Computed values

- WMo₂S₄Te₂ (Cm), uniaxially strained by +2% along [010]: rVV10 strain energy per atom 3.825 meV per atom, applied uniaxial stress (σ > 0 for tension) 2.844 GPa
- CuPt-ordered In₀.₅Ga₀.₅P (R3m), +1% (101̄0) biaxial strain: PBEsol on HSE06 bands+SOC spherically averaged electron mobility μn (300 K) 2339 cm²/Vs, mean mobility of electrons parallel to the strained plane at room temperature 2228 cm²/Vs, out-of-plane electron mobility at room temperature under in-plane strain 2562 cm²/Vs, 300 K hole mobility μp, avg. over crystal directions 249.9 cm²/Vs, mean μp within the strained plane at room temperature 124.5 cm²/Vs, hole mobility perpendicular to the strained plane at room temperature 500.8 cm²/Vs [experiment: In0.5Ga0.5P (alloy, F-43m): electron mobility = 3000 cm²/(V s) (2e+15 carriers per cm³, 300 K, n-type, undoped), hole mobility = 40 cm²/(V s) (1e+18 carriers per cm³, 300 K, p-type, Zn-doped)]
- WCo₂B₄ (Immm): GGA-PBEsol bulk modulus B0 335 GPa
- Li₂PbGeS₄ (I4̄2m), uniaxially strained by +1.2% along [001]: GLLB-SC theoretical band gap 3.85 eV [experiment: unstrained Li2PbGeS4 (I-42m): band gap = 2.41 eV]